DFT results

Cu₆InBi (Pmm2, no. 25) (+3.6% biaxial strain in (001), no Poisson relaxation) was studied in PBE, where its average nearest-neighbor distance equals 2.651 angstrom, its minimum first-shell coordination distance d_min of In equals 2.867 angstrom and its maximum first-shell In–neighbour separation r_max equals 3.018 angstrom. InGaAsSb (P3m1, no. 156) was studied in PBEsol, where its lowest ω_opt(Γ) (< 0 if imaginary) equals 37.51 1/cm. Within r2SCAN, CrTaTe4 (P-6m2) is found to have a spin polarization near the Fermi level of 27.64 % and a max. atomic spin moment m_s of 2.686 Bohr magnetons. Within LDA, elemental iron (Fe) (Fm3̄m, no. 225) (remark: doubtful) is found to have a stiffness matrix element C44 of 283.5 GPa, a ν_VRH of 0.254, a polycrystalline longitudinal elastic wave velocity v_l of 8.054 km/s, an aggregate shear-wave velocity V_S of 4.626 km/s and an elastic-constant Debye temperature T_D of 718.3 K. As measured, Fe (Im-3m) has a longitudinal speed of sound of 5.85 km/s (293 K, isotropic solid) and a Debye temperature of 460 K (calorimetric, fit at T near theta/2). As measured, Fe (phase not stated) has a transverse speed of sound of 3240 m/s (polycrystal, 293 K, isotropic, unbounded solid). As measured, Fe (α, bcc, Im-3m) has a Poisson's ratio of 0.29. Within LAK, ZrTi2NiSi4 (Pm) (remark: doubtful: the average over energy may be far from the value at the Fermi level itself, and can even change the other way) is found to have a near-Fermi-level density of states (DOS, window half-width ≈ 0.2 eV) of 0.493 states/eV per atom. Within r²SCAN+D3(BJ), Cd₂ZnCl₆ (P3̄m1, no. 164) (uniaxial [112̄0] strain of +4.5%, laterally clamped) is found to have an electron effective mass of 0.39 m_0. A15 triniobium germanide (biaxial ε_∥ = +2%, (110) plane) was studied in LDA, where its atomic volume equals 16 Å^3/atom. Measurements on unstrained Nb3Ge (Pm-3n) find a volume of 17.25 Å³/atom (diffraction). C15 HfZn₂ was studied in PBEsol, where its crystal density equals 10.87 g/cc, its average nearest-neighbor distance equals 2.704 angstrom, its cell parameter a equals 7.231 angstrom and its average nearest-neighbor distance at the 16-coordinate Hf site equals 3.031 angstrom. Experiment gives it a = 7.32 Å (diffraction). SnGeSi2O8 (Pm) was studied in PBEsol (remark: without LO-TO splitting), where its highest-frequency Γ mode without LO–TO splitting equals 875 1/cm. PtCuSn2 (P-3m1) was studied in PET-OMAD-S (machine-learned potential), where its K_0 equals 103 GPa. Within PET-OMat-S+D3(BJ) (machine-learned potential), YAlN2 (P3m1) is found to have a K_0 of 133 GPa. zinc blende SnSi (biaxial ε_∥ = -1.5%, (111) plane) was studied in GFN1-xTB (tight binding) (remark: without LO-TO splitting), where its highest-frequency Γ mode without LO–TO splitting equals 368 1/cm. Within r2SCAN, delta-titanium(II) hydride (Fm3̄m, no. 225) (remark: doubtful: the average over energy may be far from the value at the Fermi level itself, and can even change the other way) is found to have a near-Fermi-level density of states (DOS, window half-width ≈ 0.2 eV) of 0.556 states/eV per atom. Within PBEsol, YVO₃ (Imma, no. 74) (uniaxially strained by -2% along [010]) is found to have a maximum first-shell O–neighbour separation r_max of 2.203 angstrom and a strain averaged over the two transverse directions of 0.522 %. W₂PtNi (C2/m, no. 12) was studied in r2SCAN (remark: doubtful: it includes the strain energy of another functional's geometry), where its heat of formation equals 0.1 eV atom⁻¹. Within r²SCAN+rVV10, SrGeCO (P3m1) is found to have a near-Fermi-level density of states (DOS, window half-width ≈ 0.2 eV) of 0.932 states/eV per atom and a Fermi-surface average of v_F of 2.036 10⁵ m/s. Within PBE+D3(BJ), black arsenic (at 0.5 GPa) is found to have a lowest ω_opt(Γ) (< 0 if imaginary) of -29.95 1/cm. Pt₂Sn (P6₃/mmc, no. 194) (at 20 GPa) was studied in r2SCAN, where its near-Fermi-level density of states (DOS, window half-width ≈ 0.2 eV) equals 0.365 states/eV per atom. GaSn₃ (Fm3̄m, no. 225) (at 6 GPa) was studied in PBEsol, where its atomic volume equals 23 Å^3/atom. Within HSE06@PBE, Li2CdZnP2 (R3m) (+2% biaxial strain in the (0001) plane) is found to have a calculated lowest direct band-gap energy E_dir of 1.639 eV. Cs₂LiInCl₆ (R3̄m, no. 166) was studied in mBJ, where its electron effective mass equals 1.17 m_0. Within PBE0@PBE, Cd₄S₂TeSe (Pm, no. 6) (Pm ordering, 46% unlike pairs) is found to have a calculated band gap E_g of 1.9 eV. Within PBE, a sheet of Sb2S3 (on the lattice of Sb2Se3) is found to have an average nearest-neighbor distance of 2.544 angstrom, a height difference Δz between the highest and lowest atoms of 5.097 angstrom and an average distance from the S site to the atoms in its nearest-neighbour shell of 2.801 angstrom. Within B3LYP, hafnium titanate (HfTiO₄) (P4̄2₁m, no. 113) (uniaxially strained by +1% along [100]) is found to have a calculated band gap E_g of 4.0 eV. Measurements on HfTiO4 (orthorhombic, Pbcn) find an optical gap of 3.42 eV (film, annealed, indirect allowed transition, XPS Hf:Ti 0.38:0.62, optical absorption).